A two-dimensional structure of VS2 (two layers, turned 180°, S over S) was studied in PBEsol, where its DOS within ~0.2 eV of E_F equals 0.688 states/eV per atom.
Within PBEsol, SnGeSTe in No. 99 is found to have a formation energy of -0.25 eV/atom.
Within r2SCAN+D3(BJ), Mo2NbTaS8 in No. 6 (2 + 2 superlattice) is found to have a mass per unit volume of 5.386 g/cc, an avg. NN distance r_NN of 2.420 Å, a lattice constant a of 5.657 Å, a b-axis lattice constant of 3.261 Å, a unit-cell edge length c of 24.22 Å and a β angle of the conventional unit cell of 94.49 deg.
GaBIn2P4 in P-4m2 (1 + 1 superlattice) was studied in MS2, where its harmonic mean of the directional hole effective masses equals 0.230 m_0.
Within LDA, a two-dimensional structure of GeSc2Se2Te2 (two layers, turned 180°, Se over Te) is found to have an adhesion energy between the two layers of 0.126 J/m^2.
Within r2SCAN+rVV10, a two-dimensional structure of MoSTe (two layers, parallel, Te over Mo) is found to have an adhesion energy between the two layers of 0.345 J/m^2.
W3Ta in No. 166 was studied in revTPSS (remark: doubtful: it includes the strain energy of another functional's geometry), where its formation energy equals -0.08 eV/atom.
A sheet of AuInSe2 (two layers, turned 180°, Au over In) was studied in PBE+D3(BJ), where its DOS within ~0.2 eV of E_F equals 0.139 states/eV per atom and its adhesion energy between the two layers equals 0.373 J/m^2.
GaScCu2O4 in No. 164 (1 + 1 superlattice) was studied in SevenNet-l3i5 (machine-learned potential), where its Debye temperature (elastic) equals 438.1 K.
Within PBE, MoB4 in No. 71 (remark: doubtful: it includes the strain energy of another functional's geometry) is found to have a formation energy of -0.18 eV/atom.
Within PBEsol, Na2O in No. 224 is found to have a formation energy of -0.98 eV/atom. In the lab, Na2O (Fm-3m) shows a formation enthalpy of -414.22 kJ/mol (298.15 K).
Within PBEsol, CdLiB2 in No. 187 (3 + 3 superlattice) is found to have a formation energy of 0.23 eV/atom.
AgNaCl2 in No. 129 (4 + 4 superlattice) was studied in r2SCAN, where its mass per unit volume equals 3.898 g/cc, its avg. NN distance r_NN equals 2.771 Å, its lattice constant a equals 3.931 Å, its unit-cell edge length c equals 22.24 Å, its average distance between Ag and its 6 nearest neighbours equals 2.776 Å and its average distance between Na and its 6 nearest neighbours equals 2.784 Å.
Within r2SCAN, Ag3Al3Li2 in No. 59 (2 + 2 superlattice) is found to have a formation energy of -0.15 eV/atom.
Within RPBE, hcp Sc in P63/mmc is found to have a DOS within ~0.4 eV of E_F of 1.757 states/eV per atom.
Within PBE+D3(BJ), a two-dimensional structure of TaSe2 (two layers, parallel, Se over a hollow) is found to have a lattice constant a of 3.431 Å, an avg. NN distance r_NN of 2.598 Å, a vertical distance between the top and bottom atoms of 9.663 Å and a centre-to-centre interlayer spacing of 6.294 Å.
A two-dimensional structure of Zn2AsBr was studied in PBE+D3(BJ), where its lattice constant a equals 4.121 Å, its avg. NN distance r_NN equals 2.448 Å and its vertical distance between the top and bottom atoms equals 3.607 Å.
Within r2SCAN, SnCsClI2 in No. 123 is found to have a formation energy of -1.32 eV/atom.
PbHg2GeO6 in No. 148 (1 + 1 superlattice) was studied in MACE-MPA-0 (machine-learned potential), where its Voigt–Reuss–Hill shear modulus equals 57.60 GPa, its VRH Young's modulus equals 152.2 GPa, its highest zone-center phonon frequency of the computed cell equals 578.2 cm^-1, its Hill-averaged Poisson ratio equals 0.322, its longitudinal wave speed c_L in a polycrystal equals 4.690 km s⁻¹ and its transverse elastic wave velocity in the polycrystal equals 2.405 km s⁻¹.
A sheet of SnBiSbTe4 was studied in LDA (remark: doubtful), where its EA equals 4.51 eV.
Within PET-OMat-S (machine-learned potential), GaAlPSb in No. 6 (1 + 1 superlattice) is found to have a Debye temperature (elastic) of 316.9 K.
Ag2AlInTe4 in P2221 (2 + 2 superlattice) was studied in r2SCAN, where its average distance between In and its 4 nearest neighbours equals 2.810 Å.
MnCdO2 in No. 156 was studied in PBE (remark: not the ground state; doubtful: it includes the strain energy of another functional's geometry), where its formation energy equals -1.11 eV/atom.
AlInGa2SbAs3 in R3m (1 + 1 superlattice) was studied in HSE06 (remark: doubtful: the step to a band edge, which was taken from another method's bands, may not hold here), where its calculated electronic band gap equals 0.00 eV.
Within GFN1-xTB (tight binding), GaInAl2P2As2 in No. 160 (1 + 1 superlattice) is found to have a volume of 22.9 Å³/atom.
Within PBE, HfZrGe2 in No. 47 is found to have a DOS within ~0.4 eV of E_F of 0.443 states/eV per atom.
Within PBE, tetragonal TiPbO3 is found to have a formation energy of -2.33 eV/atom. In the lab, it shows a formation enthalpy of -1191 kJ/mol (single crystal, 298 K, Knudsen effusion mass spectrometry with DSC heat capacities).
CuCo in No. 123 (1 + 1 superlattice) was studied in PET-OMat-S (machine-learned potential), where its volume equals 11.4 Å³/atom.
Within PW91, SnHf2SiO8 in No. 2 (1 + 1 superlattice) is found to have a harmonic mean of the directional hole effective masses of 2.096 m_0.
WSeS in No. 187 (4 + 4 superlattice) was studied in PET-OMat-S+D3(BJ) (machine-learned potential), where its volume equals 18.8 Å³/atom.
Within PBE, CdMg2As2 in No. 115 is found to have a DOS within ~0.4 eV of E_F of 0.166 states/eV per atom.
PtNiPd2Ge4 in No. 6 (2 + 2 superlattice) was studied in PBEsol, where its volume equals 15.3 Å³/atom.